At the PET-OMat-S (machine-learned potential) level, ordered Sr0.75Ca0.25RuP (I4mm, No. 107) shows a mean atomic volume of 23.8 A^3/atom.

According to DFT (r2SCAN), CaTl2GeS4 (I-42m, No. 121) has a CBM effective mass of 0.53 m₀.

At the MACE-MPA-0 (machine-learned potential) level, the Cd-Co-Sn compound Cd2CoSn (P6_3/mmc, No. 194) (remark: without LO-TO splitting) shows a highest optical phonon frequency at Γ of 179 1/cm.

At the mBEEF level, the Ta-Ir compound TaIr (P4/mmm, No. 123) (+0.5% uniaxial strain along [100]) shows a mean density of states in a window of roughly ±0.2 eV centred on E_F of 0.683 states/eV per atom, a Fermi velocity averaged over the Fermi surface of 6.756 10⁵ m/s, an elastic strain energy of 0.415 meV atom⁻¹ and a uniaxial normal stress (compression negative) of 1.911 GPa.

According to BLYP, PtSn3S8 (R-3m) has an E_f of -0.33 eV atom⁻¹.

At the DFT (PBEsol) level, CrGeF6 (R-3) shows a ρ of 3.671 g/cm3, a mean NN distance of 1.869 Å, an a of 5.282 Å, a cell length c of 13.40 Å and an average Cr-site bond length (4 nearest neighbors) of 2.021 Å.

At the PET-OMat-S (machine-learned potential) level, the Ta-V compound Ta5V (P4/mmm, No. 123) (+1.5% uniaxial strain along [110]) shows a mean atomic volume of 17.6 A^3/atom.

At the DD-r2SCANH level, 2H-MoTe2 (P63/mmc) (-1% uniaxial strain along [0001]) shows a calculated minimum direct energy gap of 1.343 eV. As measured, MoTe2 (P63/mmc) has a smallest direct gap of 1.06 eV (roughly, as the A exciton's energy, at an unstated temperature, by spectroscopic ellipsometry, on exfoliated multilayer flakes).

According to DFT (r2SCAN), the cesium lithium bismuth bromide CsLi2BiBr6 (R-3, No. 148) (+1% biaxial strain in the (10-10) plane, other dimensions held) has a mean NN distance of 2.859 Å, a minimum first-shell distance around Br of 2.749 Å and a maximum first-shell bond length around bromine of 2.877 Å.

According to DD-RSH-CAM+SOC, LaCN2F (Cmcm, No. 63) has a calculated band gap E_g of 5.07 eV.

At the DFT (r2SCAN) level, the sodium calcium lanthanum bromide NaCaLaBr6 (P3, No. 143) (on the lattice of NaSrLaBr6) (remark: without LO-TO splitting) shows a highest optical phonon frequency at Γ of 142 1/cm.

According to DFT (LDA), the tin lead selenide Sn4PbSe5 (I4/m, No. 87) (at 2 GPa) has a mean atomic volume of 25.2 A^3/atom.

According to GAM, the cesium gold bromide Cs4AuBr3 (Cmmm, No. 65) has a Θ_D (elastic) of 103.4 K.

At the DFT (r2SCAN) level, Cs2PoBr2Cl4 (I4/mmm, No. 139) shows a CBM effective mass of 0.60 m₀.

At the hybrid DFT (HSE06) level, the W-Mo-Ta compound WMo2Ta (P4/mmm, No. 123) (remark: doubtful: it includes the strain energy of another functional's geometry) shows an E_f of -0.15 eV atom⁻¹.

At the HSE03 level, ordered MgSe0.5Te0.5 (I-42d, No. 122) (+1.5% biaxial strain in the (100) plane, other dimensions held) shows a calculated minimum direct energy gap of 2.897 eV.

At the DFT (r2SCAN) level, monoclinic Y2O3 (C2/m, No. 12) (+1.12% shear strain between [100] and [010]) shows a low-frequency dielectric constant of 20.6. Measurements on Y2O3 (Ia-3) find a static permittivity of 15 (gate dielectric).

According to DFT (PBEsol), ordered Sc0.75In0.25N (Pm-3m, No. 221) has a mean atomic volume of 11.5 A^3/atom.

At the hybrid DFT (HSE06) level, the Mn-Ga compound Mn3Ga (Fm-3m, No. 225) shows an E_f of -0.13 eV atom⁻¹.

At the hybrid DFT (HSE06) level, the nickel zinc telluride NiZnTe (F-43m, No. 216) (remark: without LO-TO splitting) shows a highest optical phonon frequency at Γ of 159 1/cm.

According to PET-MAD-S 1.6 (machine-learned potential), CsRbSF6 (P3m1) has a minimum optical phonon frequency ω_min at the Γ point (imaginary modes negative) of 69.44 1/cm.

At the DFT (PBEsol) level, the lanthanum gold sulfide LaAuS2 (Pmma, No. 51) (remark: without LO-TO splitting) shows a highest optical phonon frequency at Γ of 339 1/cm.

At the hybrid DFT (HSE06) level, Mg2C3 (C2/m) (+3% biaxial strain in the (100) plane) shows a calculated band gap E_g of 1.68 eV.

According to hybrid DFT (HSE06), ordered Mg1.5Zn0.5SiO4 (Cm, No. 8) (+1% uniaxial strain along [001]) has an a of 9.373 Å, a b-axis lattice constant of 2.755 Å, a cell length c of 9.509 Å, a ρ of 4.361 g/cm3, a mean NN distance of 1.852 Å and a minimum first-shell distance around Si of 1.712 Å.

According to DFT (PBEsol), In4SiO8 (C2/m, No. 12) has a CBM effective mass of 0.23 m₀.

At the rVV10+SOC level, Re4S5Se3 (P3m1) (on the lattice of W4S5Se3) (remark: doubtful) shows a mean density of states in a window of roughly ±0.4 eV centred on E_F of 0.870 states/eV per atom, a highest spin moment of any atom of 0.071 μ_B and a largest orbital moment magnitude on any atom of 0.015 μ_B.

At the hybrid DFT (HSE06) level, CrB-type YGe (Cmcm, No. 63) (+2.4% shear strain between [010] and [100]) (remark: without LO-TO splitting) shows a highest optical phonon frequency at Γ of 212 1/cm.

According to rSCAN, the lithium silver telluride LiAgTe (Cmme, No. 67) has a CBM effective mass of 0.72 m₀.

According to DFT (PBEsol), ordered LiGaSe0.5S0.5Te (P1, No. 1) has a mean atomic volume of 25.1 A^3/atom.

According to r2SCAN+D4, ordered Mg0.5Hg0.5Se0.75Te0.25 (P3m1, No. 156) (-1% biaxial strain in the (0001) plane) has a mean atomic volume of 29.0 A^3/atom.

At the MACE-MPA-0 (machine-learned potential) level, the scandium cobalt aluminum silicide Sc3CoAl3Si2 (P-62m, No. 189) shows a G_H of 75.18 GPa, a Hill Young's modulus E_H of 183.9 GPa, a C11 of 189.5 GPa, a C12 of 58.82 GPa, a C13 of 74.86 GPa and a C33 of 201.8 GPa.

At the DFT (r2SCAN) level, GeGa2O4 (Ama2) (-2% biaxial strain in the (010) plane) shows a maximum first-shell bond length around gallium of 1.884 Å and an ε_zz (z normal to the (010) plane) of 1.694 %.